DFT results

Compound; Symmetry; System; Method; Remark; Result; expt.
Cs2CdGe3S8; P212121; -; RPBE; it relaxed far from the starting structure; computed minimum direct energy gap 2.37 eV; band gap = 3.38 eV (orthorhombic)
L12 LuPt3; Pm-3m; -; PBE+D3; -; lattice parameter a 4.036 Å; a = 4.027 Å (diffraction)
orthorhombic Cs₂HgSe₂; Pbam; on the r2SCAN+rVV10 structure; mBJ; -; computed band gap 2.89 eV; optical gap = 3.0 eV (at an unstated temperature, by diffuse reflectance, on a powder)
cubic FeV₂O₄; -; -; r²SCAN0; -; computed minimum direct energy gap 3.28 eV; -
rocksalt zirconium mononitride; Fm3̄m; -; r²SCAN+D3; -; V/N 11.9 A^3/atom; volume = 11.99 Å³/atom (diffraction)
yellow-phase cesium tin triiodide; -; -; LAK; -; V/N 46.8 A^3/atom; volume = 43.59 Å³/atom (300 K, diffraction)
CdI2-type vanadium dichloride; P3̄m1; -; revPBE+D3; -; computed minimum direct energy gap 1.58 eV; -
shandite Co₃Sn₂S₂; -; -; r²SCAN+D3; -; net magnetic moment μ 0.14 μB/atom; saturation moment per atom = 0.1314 μB (single crystal, magnetisation)
orthorhombic CsGdHgSe₃; Cmcm; -; BLYP; -; computed band gap 1.13 eV; band gap = 2.53 eV (orthorhombic, single crystal, (001) face)
hexagonal lanthanum oxysulfide; P3̄m1; -; revPBE+D3; -; E_f -3.20 eV atom⁻¹; formation enthalpy = -1724 kJ/mol, or -3.573 eV/atom (powder, average of compiled experimental values)
wolframite InTaO4; P2/c; -; r2SCAN meta-GGA; -; C66 76.5 GPa; -
almandine garnet Fe₃Al₂Si₃O₁₂; -; -; revPBE+D3; D3 may have made this false; net magnetic moment μ 0.20 μB/atom; -
wurtzite aluminum nitride; P6₃mc; on the r2SCAN structure; r²SCAN0; -; computed minimum direct energy gap 6.74 eV; band gap = 6.1 eV (wurtzite, single crystal, 1.7 K, optical reflectance plus estimated exciton binding energy)
rocksalt ytterbium monophosphide; -; -; r²SCAN+D3; -; E_f -1.48 eV atom⁻¹; -
MgAl2O4 spinel; Fd-3m; on the r2SCAN structure; RPA; -; energy required to separate the solid into free neutral atoms 5.88 eV atom⁻¹; cohesive energy = 6.101 eV per atom
tetragonal uranium diarsenide (UAs₂); P4/nmm; -; BEEF-vdW, with its ensemble's spread; -; E_f -0.69 eV atom⁻¹; formation enthalpy = -252 kJ/mol (298 K)
orthorhombic bismuth zinc oxyborate (Bi₂ZnB₂O₇); Pba2; -; B3LYP; -; "aggregate shear modulus 48.5 GPa; orientation-averaged Young's modulus 123 GPa; ν (polycrystalline) 0.266; C11 159 GPa; C12 48.0 GPa; C13 57.7 GPa"; -
cementite (iron carbide); Pnma; -; PBE0; -; E_f 0.24 eV atom⁻¹; formation enthalpy = 5.8 kcal/mol, or 0.0629 eV/atom (α, 298 K)
Hg3AsS4Cl; P63mc; on the r2SCAN structure; evGW0; -; computed band gap 2.73 eV; band gap = 2.41 eV (optical absorption)
hexagonal bismuth telluride chloride (BiTeCl); P6₃mc; -; r²SCAN-L; -; "lattice parameter a 4.290 Å; cell length c 13.028 Å"; a = 4.241 Å
skutterudite CoAs3; Im-3; -; r²SCAN0; -; bulk elastic modulus 127 GPa; bulk modulus = 101 GPa (skutterudite)
vacancy-ordered double perovskite Rb2TeBr6; Fm-3m; -; revPBE; -; computed band gap 2.31 eV; optical gap = 2.0 eV (300 K, diffuse reflectance)
cubic cadmium(II) fluoride; -; -; r²SCAN+D3; -; "aggregate shear modulus 35.4 GPa; orientation-averaged Young's modulus 96.4 GPa; ν (polycrystalline) 0.361; C11 194 GPa; C12 76.5 GPa; C13 76.5 GPa"; shear modulus = 33 GPa, Poisson's ratio = 0.36 (fluorite, 295 K, Hill average of single-crystal constants, ultrasonic pulse), C11 = 184 GPa (fluorite, single crystal, 295 K), C12 = 66.74 GPa
hexagonal pentatitanium trisilicide (Ti₅Si₃); P6₃/mcm; -; revTPSS; -; E_f -0.87 eV atom⁻¹; formation enthalpy = -592 kJ/mol (high-temperature direct synthesis calorimetry)
hexagonal YbAgGe; P6̄2m; -; PBE0; -; "lattice parameter a 7.128 Å; cell length c 4.407 Å"; a = 7.05, c = 4.14 Å (hexagonal ZrNiAl-type, 300 K, diffraction)
A15 Zr₃Au; Pm3̄n; -; HSE06+D3; -; lattice parameter a 5.404 Å; a = 5.482 Å (A15)
hexagonal Sc₅Ga₃; P6₃/mcm; -; HSEsol; -; V/N 20.6 A^3/atom; -
ZrIr; Pm-3m; -; revTPSS; -; lattice parameter a 3.274 Å; a = 3.318 Å (B2)
tetragonal SrMg₃SiN₄; I4₁/a; on the r2SCAN structure; DD-RSH-CAM with spin-orbit coupling; -; computed minimum direct energy gap 4.76 eV; -
orthorhombic Ba₃GeS₅; Pnma; -; AM05; -; V/N 27.2 A^3/atom; volume = 27.49 Å³/atom (296 K, diffraction)
cadmium chromium selenide spinel; -; on the r2SCAN structure; PBE0; -; computed band gap 1.92 eV; band gap = 1.16 eV (20 K)
Tl2O; R-3m; -; vdW-DF3-opt2; -; E_f -0.65 eV atom⁻¹; formation enthalpy = -178 kJ/mol, or -0.615 eV/atom (hexagonal, 298 K)